DFT results

PBE run on MnFe2Pt2Ni7 (Pmm2) finished: lattice parameter a = 3.643 Å, lattice parameter b = 3.671 Å, lattice parameter c = 10.89 Å, volumetric mass density = 11.04 g/cm3, average nearest-neighbor distance = 2.522 Å
PBE+D3(BJ) run on ReSSe (R3m, rhombohedral) finished: average volume per atom = 17.9 Å³/atom
revTPSS run on α-Zr (P63/mmc) finished: average volume per atom = 22.9 Å³/atom; vs measured: volume 23.28 Å³/atom (diffraction)
HSE06@PBE run on K2GaBO4 (F-43m, cubic), pressure: 5 GPa finished: computed band gap Eg = 5.48 eV
PBE run on IrCuAl (P3m1) (remark: doubtful: it includes the strain energy of another functional's geometry) finished: enthalpy of formation = -0.21 eV atom⁻¹
r²SCAN run on Mg2HgZnSe4 (P4mm, tetragonal) finished: N(E) within ~0.2 eV of EF = 0.099 states/eV per atom
PBE run on WSi (Cmmm) finished: N(E) within ~0.2 eV of EF = 0.608 states/eV per atom, average electron speed at the Fermi level = 7.811 10⁵ m/s
PBE run on Cd2HfSnO6 (R3, rhombohedral) finished: electron band mass = 0.26 mₑ
PBE+rVV10L run on GaTaCSi (P3m1), at 1.5 GPa finished: N(E) within ~0.2 eV of EF = 0.414 states/eV per atom
MEAM (force field) run on Fe2Co7Ni (P3m1, trigonal) finished: minimum optical phonon frequency ω_min at the Γ point (imaginary modes negative) = 45.93 cm-1
MACE-MPA-0 (machine-learned potential) run on In3GaNAs3 (Pmm2, orthorhombic) finished: minimum optical phonon frequency ω_min at the Γ point (imaginary modes negative) = 39.59 cm-1
r²SCAN run on HfZr2TiN4 (Pmm2, orthorhombic) finished: N(E) within ~0.2 eV of EF = 0.281 states/eV per atom
MS2 run on otavite (CdCO3) (R-3c, rhombohedral) finished: computed direct band gap = 3.979 eV
PET-OMAD-S (machine-learned potential) run on Ga6PN5 (P31m) (remark: without LO-TO splitting) finished: highest optical phonon frequency at Γ = 645 cm-1
SCAN run on ZrOS (F-43m, cubic) finished: reciprocal of the direction-averaged inverse hole effective mass = 0.551 mₑ
MACE-MPA-0 (machine-learned potential) run on TiSi (F-43m, cubic), pressure: 12 GPa (remark: without LO-TO splitting) finished: highest optical phonon frequency at Γ = 408 cm-1
rev-vdW-DF2 run on Mo3VS7Se (P3m1), -0.5% biaxial strain in the (0001) plane finished: lattice parameter a = 3.168 Å, lattice parameter c = 24.62 Å, volumetric mass density = 4.984 g/cm3, average nearest-neighbor distance = 2.403 Å, shortest Se–neighbor distance in the first coordination shell = 2.524 Å, maximum first-shell Se–neighbour separation r_max = 2.524 Å
PW91 run on TlInS2-III (P63/mmc), +2% biaxial strain in the (11-20) plane, other dimensions held finished: computed direct band gap = 1.211 eV; vs measured: unstrained TlInS2 (monoclinic layered, C2/c): smallest direct gap 2.28 eV (300 K, optical measurements)
PET-OMat-S (machine-learned potential) run on ScV2N2Cl (P-6m2) finished: average volume per atom = 12.6 Å³/atom
PBE run on Y10MnCd3 (P63/mmc, hexagonal) finished: enthalpy of formation = -0.15 eV atom⁻¹
PBEsol run on α-GeTe (R3m, rhombohedral) finished: G_Hill = 34.43 GPa, VRH Young's modulus = 82.33 GPa, C11 = 108.4 GPa, C12 = 18.56 GPa, C13 = 26.46 GPa; vs measured: shear modulus 20 GPa (resonant ultrasound spectroscopy at room temperature), Young's modulus 50.9 GPa (resonant ultrasound spectroscopy at room temperature)
PBEsol run on In2HfSiO7 (Cm, monoclinic) finished: enthalpy of formation = -2.46 eV atom⁻¹
PBEsol run on FePd3Cu3Al (P-4m2, tetragonal) finished: lattice parameter a = 3.694 Å, lattice parameter c = 7.595 Å, volumetric mass density = 9.494 g/cm3, average nearest-neighbor distance = 2.604 Å, shortest Fe–neighbor distance in the first coordination shell = 2.612 Å, maximum first-shell Fe–neighbour separation r_max = 2.705 Å
PET-OMAD-S (machine-learned potential) run on TlSbO3 (R-3, rhombohedral) (remark: doubtful: it relaxed to a cell whose proportions differ from the given one's by over 8%) finished: C44 = 1.63 GPa, Voigt-Reuss-Hill Poisson ratio ν_VRH = 0.278